Computed values

SevenNet-0 (machine-learned potential) run on BaPb3Al2Ta2O12 (I4mm) finished: volume = 13 A^3/atom
DFT (LDA) run on WS2 (P63/mmc) finished: volume = 17 A^3/atom; vs expt.: volume = 17.68 Å³/atom (diffraction)
LAK run on ordered Sn0.5Ge0.5 (Pmma), -0.8% uniaxial strain parallel to [100] finished: volume = 31 A^3/atom
DFT-PBEsol run on Ga3NPAs (Cm) finished: volume = 17 A^3/atom
DFT (LDA) run on TaSe2 (P63/mmc) finished: volume = 21 A^3/atom; vs expt.: volume = 21.58 Å³/atom (diffraction)
MACE-MPA-0+D3(BJ) (machine-learned potential) run on Mg7SiN6 (Ibam), (001) plane strained biaxially by -0.8% finished: volume = 11 A^3/atom
DFT-PBEsol run on MgGeN2 (R3m) finished: volume = 12 A^3/atom
SevenNet-l3i5 (machine-learned potential) run on Sc2GaAl3N6 (Cm), +1% uniaxial strain parallel to [001] finished: volume = 12 A^3/atom
MACE-MPA-0+D3(BJ) (machine-learned potential) run on chalcostibite CuSbS2 finished: volume = 20 A^3/atom; vs expt.: volume = 20.70 Å³/atom (diffraction)
PET-OMat-S (machine-learned potential) run on La2Sc2InN5 (C2/m) finished: volume = 15 A^3/atom
DFT-PBE run on Zr4HgGeC2 (P-6m2) finished: volume = 17 A^3/atom
PET-OMAD-S (machine-learned potential) run on ZnHgAsBr (R3m) finished: volume = 27 A^3/atom
DFT-PBE run on MgZnO2 (C2/c) finished: volume = 10 A^3/atom
GFN1-xTB (tight binding) run on Ga4PN3 (P-43m), (111) plane strained biaxially by -1% finished: volume = 15 A^3/atom
DFT (r2SCAN) run on VMoC (P3m1), (11-20) plane strained biaxially by -1% finished: volume = 11 A^3/atom
DFT (r2SCAN) run on NiAs-type NiBi (P63/mmc) finished: volume = 19 A^3/atom